Compound, Space group, System, Method, Remark, Result, experimental value
ordered Mg₀.₅Zn₀.₅O, No. 31, "+1% biaxial strain in (001), no Poisson relaxation", rigid-ion Morse (force field), -, strain-induced change in total energy 2.194 meV/atom; average in-plane stress (σxx + σyy)/2 (tensile > 0) 2.773 GPa, -
cubic perovskite potassium trifluoromagnesate, No. 221, under biaxial strain of +1% in the (110) plane, PBE, without LO-TO splitting, maximum zone-center phonon frequency (no LO-TO splitting) 424 cm-1, "unstrained KMgF3 (Pm-3m): highest zone-centre phonon = 456.7 cm⁻¹ (single crystal, infrared reflectivity at room temperature)"